Computed values

Task: estimate the GGA-PBEsol result for Pb2HfNbO6 (P4/mmm, no. 123) (uniaxial strain ∥ [001]: -0.5%).
Answer: volume 13.6 Å³/atom

Task: estimate the r2SCAN+D3(BJ)-ATM result for tetragonal copper(I) sulfide (uniaxial strain ∥ [110]: +1%).
Answer: energy relative to the unstrained cell 0.343 meV/atom and uniaxial stress, positive in tension 0.780 GPa

Task: estimate the DFT-LDA result for AuGa (Cmmm, no. 65) (remark: doubtful).
Answer: mean Fermi velocity 10.66 10⁵ m/s

Q: What does GGA-PBE give for WZ indium phosphide (pressurized to 1 GPa) (remark: without LO-TO splitting)?
A: The highest zone-center phonon is 321 cm-1.
In the lab, InP (zinc blende, F-43m) at ambient pressure shows a highest zone-centre phonon of 302 cm⁻¹ (confocal micro-Raman).